Computed values

compound & symmetry & case & experiment & theory & remark & result \\
\hline
MgSi2B2O8 & Pnma & - & - & r2SCAN, of the electrons alone, at long wavelengths & - & birefringence 0.007; n 1.637 \\
Na4Cl & R-3m & - & - & r²SCAN & - & mass density 1.28 g/cm3; E_hull (compound itself excluded from the hull) 74 meV atom⁻¹; E_coh per atom 1.89 eV per atom; density of states at the Fermi level 0.32 per eV per atom \\
AlN & Fm-3m & - & AlN (P63mc): cohesive energy 5.76 eV per atom (heats of formation); AlN (phase not stated): density 3.26 g/cm³ (298 K, hexagonal) & r²SCAN & - & mass density 4.14 g/cm3; E_hull (compound itself excluded from the hull) 169 meV atom⁻¹; E_coh per atom 5.65 eV per atom \\
WLiAs & F-43m & - & - & r2SCAN+rVV10 & - & G-modulus 28 GPa; E 77 GPa \\
Sc3IrO6 & R-3 & - & - & G0W0 with the Bethe-Salpeter equation (from r2SCAN) & - & calculated optical band gap (G0W0-BSE) 2.81 eV; lowest direct exciton energy (G0W0+BSE) 2.81 eV; binding energy E_b of the lowest singlet exciton (G₀W₀ bands) 1.30 eV \\
AlSc4O3 & P6_3/mmc & - & - & r²SCAN & - & mass density 3.98 g/cm3; E_hull (compound itself excluded from the hull) 116 meV atom⁻¹; E_coh per atom 5.98 eV per atom; density of states at the Fermi level 0.31 per eV per atom \\
Co2FeMg & Fm-3m & - & - & phonons alone in PBEsol, with the spins held in order, at 300 K & - & phonon contribution to the electrical resistivity at 300 K 9.93 μΩ·cm; phonon-limited electron mean free path at 300 K 22.1 nm \\
(010) PbRa2 surface & Pnma & - & - & r²SCAN & - & specific surface energy 0.45 J m-2 \\
Fe2BaO4 & P6_3 & - & Fe2BaO4 (Cmc21): volume 15.40 Å³/atom (diffraction) & r2SCAN+U & - & atomic volume 16.1 Å³/atom \\
Sc3GeSe2 & Immm & - & - & r2SCAN+rVV10 & - & net magnetic moment μ 0.00 μB/atom \\
rhombohedral BiI3 & - & - & density 5.8 g/cm³ (hexagonal layered) & r2SCAN+D4 & - & mass density 5.54 g/cm3; E_hull (compound itself excluded from the hull) -141 meV atom⁻¹ \\
α-SnO & P4/nmm & - & formation enthalpy -286 kJ/mol, or -1.48 eV/atom (tetragonal) & PBE0 & - & E_f -1.22 eV per atom \\
antiperovskite Na3HTe & - & start: r²SCAN, carriers: holes & - & G0W0 from r2SCAN, with spin-orbit coupling where it matters, averaged at 300 K & - & average effective mass of holes in one-shot GW 0.93 m_e \\
SnInSiAs & R3m & - & - & r2SCAN+rVV10 & - & bulk elastic modulus 62 GPa \\
HfTe5 & Cmcm & - & volume 32.95 Å³/atom (diffraction) & rev-vdW-DF2 & - & atomic volume 33.3 Å³/atom \\
BeMg18CaSe19S & P3m1 & - & - & r2SCAN+rVV10 & - & E_f -1.47 eV per atom \\
(0001) LaCa2Na5N2 surface & P3m1 & - & - & r2SCAN+rVV10 & - & specific surface energy 0.39 J m-2 \\
Be2ZnSe2S & Imm2 & - & - & r²SCAN & - & mass density 4.23 g/cm3; E_hull (compound itself excluded from the hull) 33 meV atom⁻¹; E_coh per atom 3.82 eV per atom \\
WTiO4 & Cmmm & - & - & r2SCAN+U & - & atomic volume 11.1 Å³/atom \\
InTi2O & P6_3/mmc & spin-orbit: if heavy & - & r²SCAN & - & ω_log (r2SCAN, with any SOC correction) 16.7 meV; r2SCAN London penetration depth λ_L in the clean limit, including any SOC correction 100 nm; r2SCAN superconducting coherence length in the clean limit, including any spin-orbit correction 10 nm; r2SCAN Fermi-surface spread of the superconducting gap Δ_k, including any spin-orbit correction 34 %; λ × mean-squared phonon energy from r2SCAN (SOC correction included, if any) 678 meV² \\
Tl6Se3I & P2_1/m & - & - & r2SCAN+rVV10 & - & G-modulus 6 GPa; E 15 GPa \\
Ca2Nd2TeSe3 & I4/mmm & - & - & r2SCAN, for the best-conducting or the mean polarisation & - & lowest plasmon excitation energy (polarization-averaged or polarized along the best-conducting direction) 1.86 eV \\
HgSeS & P2_13 & - & - & HSE & - & calculated smallest direct band-gap energy E_g,dir 0.53 eV \\
Ra2LuTaO6 & Fm-3m & - & - & PBE0 & - & E_f -3.23 eV per atom \\
GaNaK2H2F4 & I4/mmm & - & - & r2SCAN+rVV10 & - & net magnetic moment μ 0.00 μB/atom \\
Ho4Sb3 & I-43d & - & - & r2SCAN+rVV10 & 4f moments left out & net magnetic moment μ 0.00 μB/atom \\
Ti5C4O & I4/m & spin-orbit: if heavy & - & r²SCAN & - & electrical resistivity due to phonon scattering at 300 K in the direction of highest conductivity (r²SCAN plus any spin-orbit coupling correction) 12.58 μΩ·cm; resistivity anisotropy ρ_max/ρ_min (r2SCAN, with any spin-orbit correction) 1.50; ρ_ph(77 K) from Ziman's formula (r2SCAN, with any SOC correction) 0.75 μΩ·cm; phonon-limited TCR at 300 K 0.508 % per K; Drude momentum relaxation time of electrons at 300 K in r2SCAN, with any spin-orbit coupling correction included 14.0 fs; r2SCAN plasma energy including any spin-orbit correction 4.65 eV \\
Mg4ScO5 & R-3m & - & - & r²SCAN & - & G-modulus 128 GPa; E 307 GPa \\
TlF-I & P4/nmm & - & - & rev-vdW-DF2 & - & E_exf per unit area 13.8 meV Å⁻² \\
AlLaBaSiO6 & F-43m & - & - & r²SCAN & - & atomic volume 10.9 Å³/atom \\
Ga3NiCa & Pm-3m & - & - & r²SCAN & - & bulk elastic modulus 74 GPa \\
BeB2S4 & I-4 & - & - & r²SCAN & - & E_f -0.67 eV per atom \\